Calculated properties

| Crystal | Symmetry | System | Method | V/N [A^3/atom] | measured |
|---|---|---|---|---|---|
| rock-salt NaI | - | - | AM05 | 34.2 | volume 33.90 Å³/atom (diffraction) |
| ScZnAlC2 | P-4m2 | at 1.5 GPa | DFT-PBEsol | 13.0 | - |
| 10H-ZnS | - | - | DFT-PBE | 20.0 | volume 19.76 Å³/atom (10-layer polytype, diffraction) |
| SrMnSb2 | I-4m2 | at 8 GPa | MACE-MPA-0 (machine-learned potential) | 23.9 | - |